Task: estimate the r2SCAN meta-GGA result for Ga2PN in P-4m2, #115 (remark: doubtful: it includes the strain energy of another functional's geometry).
Answer: ΔH_mix relative to GaP (F-43m) and GaN (F-43m) 252.9 meV atom⁻¹

Q: What does DFT (PBEsol) give for AlGaI6O18 in P3, #143?
A: The electron band mass is 0.68 m₀.

Q: What does GFN1-xTB (tight binding) give for ordered Al0.75Ga0.25As in P-43m, #215?
A: The atomic volume is 22.2 A^3/atom.

Task: estimate the HSE06@PBE result for a nanosheet of 2H-tungsten ditelluride in P6_3/mmc, #194 (3 layers).
Answer: calculated band gap E_g 1.23 eV
In experiments on WTe2 (1T' monolayer, Pmn21), the band gap is 0.06 eV (monolayer, film, ARPES).